{"formula": "Ag4Sn", "sg": "C2/m", "xc": "HSE06", "V/N [Å³ per atom]": 18.7}
{"formula": "NiAg7", "sg": "Fm-3m", "xc": "r²SCAN", "V/N [Å³ per atom]": 16.4}
{"formula": "In₂CdGeSb₄", "sg": "I4̄2m", "xc": "GGA-PBEsol", "V/N [Å³ per atom]": 32.5}
{"formula": "Zn₃FeZr₂", "sg": "P6₃/mmc", "xc": "GGA-PBEsol", "V/N [Å³ per atom]": 15.4}
{"formula": "Rh₅CrV₂", "sg": "Amm2", "case": "ordered Amm2 structure with 50% unlike-atom pairs", "xc": "r²SCAN", "V/N [Å³ per atom]": 13.2}
{"formula": "Al₃CuAg₂", "sg": "P4/mmm", "xc": "GGA-PBEsol", "V/N [Å³ per atom]": 15.2}
{"formula": "C₁₈H₁₄N₂S₄", "sg": "P2₁/c", "case": "+1% biaxial strain parallel to (100)", "xc": "r²SCAN+D3(BJ)", "V/N [Å³ per atom]": 11.1, "measured": "unstrained C18H14N2S4 (P21/c): volume 11.28 Å³/atom (295 K, diffraction)"}
{"formula": "SnSi₂O₆", "sg": "C222", "xc": "r²SCAN", "V/N [Å³ per atom]": 16.2}